{"compound": "O3-LiCoO2", "system": "Pb-on-Li substitution, biaxial ε_∥ = +2% on (0001), 12.5% Pb", "method": "PBE", "lattice constant a [Å]": 2.905, "c-axis lattice parameter [Å]": 14.62, "average distance from the impurity site to the 6 nearest atoms [Å]": 2.364, "ΔV_atom/V_atom [%]": 5.494}
{"compound": "In2AsSb", "space_group": "P3m1, #156", "system": "Bi-on-Sb substitution (site 1 of 3), 1-in-9 replacement", "method": "PET-OMat-S (machine-learned potential)", "substitution energy E_sub [eV]": 0.36}
{"compound": "YScInN3(110) surface", "space_group": "I4mm, #107", "system": "4.7 Å thick layer", "method": "r2SCAN+rVV10", "theoretical lowest direct bandgap [eV]": 0.933}
{"compound": "GaAl2PAs2", "space_group": "Imm2", "system": "(010) surface, 12.0 Å film", "method": "revPBE+D3(BJ)", "remark": "doubtful: the cell isn't fully relaxed", "γ_surf [J/m^2]": 1.16}
{"compound": "GaP", "system": "Te-on-P substitution, 1-in-16 replacement", "method": "PBE", "remark": "doubtful: it includes the strain energy of another functional's geometry", "substitution energy E_sub [eV]": 1.54}
{"compound": "In2GaAlO6(11-20) surface", "space_group": "R-3, #148", "system": "10.5 Å thick layer", "method": "HSE06@PBE", "theoretical lowest direct bandgap [eV]": 3.008}
{"compound": "MgAl3B8", "space_group": "Pmmm, #47", "system": "neutral Al vacancy (site 2 of 2), cell size N_atoms = 48", "method": "LDA", "density of states within about 0.4 eV of the Fermi energy [states/eV per atom]": 0.112}
{"compound": "Sn3GeO8", "space_group": "R-3, #148", "system": "neutral Sn vacancy, cell size N_atoms = 24", "method": "PBE", "net spin magnetic moment per cell [Bohr magnetons]": 4, "highest spin moment of any atom [Bohr magnetons]": 0.386}
{"compound": "BiVC2", "space_group": "P63mc, #186", "system": "isolated sheet, 3 layers thick", "method": "PBE+D3(BJ)", "cleavage energy [J/m^2]": 0.62}
{"compound": "Cr2PAs", "space_group": "Pmn21", "method": "PBEsol", "θ_D from the mean sound velocity [K]": 595.0}
{"compound": "Cu2GaAlO4", "space_group": "P-3m1, #164", "system": "with -1.2% equibiaxial strain applied parallel to (0001)", "method": "PBEsol", "theoretical maximum gap around the Fermi energy [eV]": 1.402, "theoretical E_LUMO − E_HOMO [eV]": 1.402, "lab value": "unstrained CuAl0.5Ga0.5O2 (alloy, R-3m): band gap 2.84 eV (optical absorption)"}
{"compound": "Sn4GeSeTe4(11-20) surface", "space_group": "R3m, #160", "system": "8.7 Å thick layer", "method": "WC", "remark": "doubtful: it includes the strain energy of another functional's geometry", "γ_surf [J/m^2]": 0.37}
{"compound": "Ru(0001) surface", "system": "8.6 Å thick layer", "method": "r2SCAN", "work function Φ [eV]": 4.98, "lab value": "work function 5.52 eV (single crystal, (0001) face, photoemission)"}
{"compound": "InSb3Se3Te3", "system": "neutral Te-on-Se antisite (site 2 of 3) in a sheet, 20-atom cell, from the pure elements", "method": "MACE-MPA-0 (machine-learned potential)", "energy of formation [eV]": 0.18}
{"compound": "Al2CO", "space_group": "P-6m2", "method": "r2SCAN", "remark": "doubtful: it includes the strain energy of another functional's geometry", "heat of formation [eV per atom]": -1.42}
{"compound": "LiPd2Sb", "space_group": "Fm-3m, #225", "system": "neutral antisite Li on the Sb sublattice, cell size N_atoms = 32", "method": "PBE", "density of states within about 0.4 eV of the Fermi energy [states/eV per atom]": 0.417}